{"formula": "Co2B3", "sg": "P63/mmc", "xc": "TASK", "density of states within about 0.2 eV of the Fermi level [states/eV per atom]": 0.432}
{"formula": "NaBaTeF", "sg": "P4/nmm", "xc": "rSCAN", "theoretical smallest direct gap [eV]": 3.160}
{"formula": "Ba2TlSbO6", "sg": "Fm-3m, cubic", "xc": "r²SCAN", "volume [Å³/atom]": 15}
{"formula": "V2Se", "sg": "P4/nmm, tetragonal", "case": "+0.8% strain applied along the [001] axis", "xc": "TPSS", "density of states within about 0.2 eV of the Fermi level [states/eV per atom]": 0.827}
{"formula": "Mn2GeSe4", "sg": "I-42m", "xc": "PBEsol+SOC", "theoretical band gap [eV]": 0.7}
{"formula": "Ir2CuAl", "sg": "P4/mmm, tetragonal", "xc": "PBEsol", "remark": "without LO-TO splitting", "highest zone-center phonon frequency [cm-1]": 325}
{"formula": "CsTlRuF6", "sg": "F-43m", "xc": "LDA", "net magnetic moment [μB/atom]": 0.2}
{"formula": "HfTa2Rh3Zn6", "sg": "Cmm2, orthorhombic", "xc": "PET-OMat-S (machine-learned potential)", "formation energy [eV/atom]": -0.3}
{"formula": "chalcopyrite copper gallium sulfide", "xc": "SCAN0", "theoretical band gap [eV]": 3.1, "measured": "band gap 2.43 eV (chalcopyrite)"}
{"formula": "B2 IrAl", "sg": "Pm-3m", "case": "at 8 GPa", "xc": "vdW-DF-cx", "remark": "without LO-TO splitting", "highest zone-center phonon frequency [cm-1]": 312}
{"formula": "Fe7Ga3", "sg": "C2/m, monoclinic", "xc": "PBEsol", "longitudinal speed of sound in a polycrystal [km/s]": 5.632, "transverse speed of sound in a polycrystal [km/s]": 2.765, "elastic Debye temperature [K]": 406.6}
{"formula": "Hf2FeIn", "sg": "P4/mmm, tetragonal", "xc": "PBEsol", "density of states within about 0.2 eV of the Fermi level [states/eV per atom]": 0.719, "mean Fermi velocity [10⁵ m/s]": 3.232, "spin polarisation near the Fermi level [%]": 24.71, "largest spin moment on one atom [μB]": 0.943}